Calculated properties

Crystal  Space group  Case  Method  Remark  Highest zone-center phonon [cm-1]  experiment
alpha-hafnium  -  under 4 GPa pressure  CHGNet 0.3.0 (machine-learned potential)  without LO-TO splitting  99  -
γ-titanium aluminide  #123  +3% isotropic strain within the (001) plane  EAM (force field)  without LO-TO splitting  403  -
AuCu3-type YSn3  Pm-3m  -  SevenNet-l3i5 (machine-learned potential)  without LO-TO splitting  104  -
sphalerite-type cadmium telluride  -  under 3 GPa pressure  PBEsol  without LO-TO splitting  158  CdTe (F-43m) at ambient pressure: highest zone-centre phonon 141 cm⁻¹ (Raman scattering)